Computed values

monoclinic hafnium oxide ((010) biaxial strain, ε = -1.5%) was studied in PBE, where its lattice constant a equals 5.084 angstrom, its unit cell dimension b equals 5.273 angstrom, its c-axis length equals 5.272 angstrom, its mass per unit volume equals 10.03 g cm⁻³, its mean nearest-neighbour distance equals 2.085 angstrom and its shortest bond length from O to its first coordination sphere equals 2.054 angstrom. In the lab, HfO2 (P21/c) shows a = 5.117, b = 5.175, c = 5.291 Å (on the paper's own axes). In the lab, unstrained HfO2 (monoclinic, P21/c) shows a density of 10050 kg/m³.

Within MACE-MPA-0 (machine-learned potential), Ti2Fe4InAs (space group R-3m) is found to have a second-order elastic constant C44 of 67.84 GPa.

BAlAsBi (space group P3m1, no. 156) was studied in LDA, where its formation energy equals 0.3 eV atom⁻¹.

Within PBE0@PBE, HfSi₂N₄ (space group Cc, no. 9) is found to have a theoretical lowest direct bandgap of 4.030 eV.

Within MACE-MPA-0 (machine-learned potential), ZrTiSe4 (space group P21/m) is found to have a volume per atom of 23 Å3/atom. Measurements on ZrTiSe4 (P2/m) find a volume of 23.13 Å³/atom (diffraction).

VZrO₄ (space group Pmc2₁, no. 26) (magnetic ordering: ferromagnetic) was studied in r2SCAN, where its largest single-site spin moment (m_max) equals 0.742 Bohr magnetons.

Within PBE, Fe₁₀V₂Ho (space group Immm, no. 71) is found to have a formation energy of -0.1 eV atom⁻¹.

hexagonal close-packed titanium (pressure: 2 GPa) was studied in AM05 (remark: doubtful: it includes the strain energy of another functional's geometry), where its H − H(P6/mmm) equals 17.94 meV atom⁻¹.

Within PET-OMat-S (machine-learned potential), ZrRbBr₃ (space group P6₃/mmc, no. 194) (remark: without LO-TO splitting) is found to have a top zone-centre optical mode of 199 cm^-1.

ScGaO₃ (space group C2/m, no. 12) was studied in PBEsol (remark: doubtful), where its directionally averaged hole effective mass (harmonic mean) equals 1.401 m_e.

Within PBEsol, GeSi2 (space group I-4m2) (-1% biaxial strain in the (001) plane) is found to have a total energy per atom referenced to zero strain of 2.120 meV atom⁻¹ and an average in-plane stress (σxx + σyy)/2 (tensile > 0) of -1.616 GPa.

PtIrSi₂ (space group Pmn2₁, no. 31) was studied in PBEsol, where its volume per atom equals 14 Å3/atom.

scandium oxide (space group P6/mmm, no. 191) was studied in PBE, where its theoretical lowest direct bandgap equals 1.813 eV. In experiments on Sc2O3 (cubic, Ia-3), the band gap is 6.0 eV.

Within PET-OMat-S+D3(BJ) (machine-learned potential), WS2 (space group P63/mmc) (+2.4% biaxial strain in the (0001) plane) (remark: without LO-TO splitting) is found to have a top zone-centre optical mode of 428 cm^-1. When unstrained WS2 (P63/mmc) is measured, the highest zone-centre phonon is 438.3 cm⁻¹ (powder, 300 K, infrared reflectance).

A sheet of GaSe was studied in HSE06, where its theoretical lowest direct bandgap equals 2.778 eV.

Within PBEsol, delafossite CuScO₂ (space group R3̄m, no. 166) (uniaxial strain ε = -1.2% along [0001]) is found to have an average transverse strain of 0.463 %.

A sheet of ZrTiSn2S8 (+1.5% biaxial strain in its plane) was studied in HSE06, where its theoretical band gap Eg equals 1.1 eV.

PdCoSi₂ (space group P2₁, no. 4) ((100) biaxial strain, ε = +2%) was studied in PBEsol, where its volume per atom equals 12 Å3/atom.

Zn₉Co₂K (space group P6/mmm, no. 191) (pressure: 6 GPa) was studied in r2SCAN, where its mass per unit volume equals 7.202 g cm⁻³, its mean nearest-neighbour distance equals 2.478 angstrom, its shortest bond length from K to its first coordination sphere equals 2.740 angstrom, its maximum first-shell K–neighbour separation r_max equals 4.255 angstrom and its ΔV/V0 equals -17.34 %.

NaLaTi2O6 (space group P4/mmm) was studied in PBEsol+U, where its theoretical lowest direct bandgap equals 2.675 eV.

PdPtTi₂Si₂ (space group Pmn2₁, no. 31) (uniaxial strain ε = -1.2% along [001]) was studied in r2SCAN, where its maximum first-shell Ti–neighbour separation r_max equals 3.369 angstrom and its average transverse strain equals 0.368 %.

CrFeB8 (space group P2/m) (+3% uniaxial strain along [100]) was studied in PBEsol, where its volume per atom equals 7 Å3/atom.

Nb7MoN8 (space group Pmm2) (+2.4% biaxial strain in the (010) plane) was studied in r2SCAN, where its volume per atom equals 11 Å3/atom.

Within Tersoff (force field), GeSi₉ (space group R3m, no. 160) (uniaxial strain ε = +0.8% along [0001]) is found to have a total energy per atom referenced to zero strain of 0.698 meV atom⁻¹ and a uniaxial stress (+ tensile, − compressive) of 1.351 GPa.

In₂Ni₃La (space group P6̄2m, no. 189) was studied in PBE, where its formation energy equals -0.3 eV atom⁻¹.

ScKSiO₄ (space group P6₃, no. 173) was studied in WC (remark: doubtful: it includes the strain energy of another functional's geometry), where its formation energy equals -3.0 eV atom⁻¹.

Within TPSS, Zr₄HfC₂P₃ (space group R3̄m, no. 166) is found to have an average DOS within approximately ±0.2 eV of the Fermi level of 0.341 states/eV per atom.

G-phase Al₁₆Ni₇Sc₆ was studied in PBE, where its lattice constant a equals 12.10 angstrom.

Within r2SCAN, cesium germanium chloride (space group Pm3̄m, no. 221) (constrained to the CsGeBr₃ lattice) (remark: without LO-TO splitting) is found to have a top zone-centre optical mode of 108 cm^-1. In experiments on unstrained CsGeCl3 (R3m), the highest zone-centre phonon is 237 cm⁻¹ (powder, unpolarised Raman).

Within rigid-ion Morse (force field), Zn₄MgO₅ (space group R3̄m, no. 166) ((0001) biaxial strain, ε = -1%) is found to have a total energy per atom referenced to zero strain of 2.230 meV atom⁻¹ and an average in-plane stress (σxx + σyy)/2 (tensile > 0) of -4.004 GPa.

Within PET-OMat-S (machine-learned potential), GaHf₄N₃ (space group P6₃/mmc, no. 194) is found to have a bulk modulus of 190 GPa.

Ti₂PbCaO₆ (space group I4mm, no. 107) was studied in PBE, where its minimum optical phonon frequency ω_min at the Γ point (imaginary modes negative) equals -40.38 cm^-1.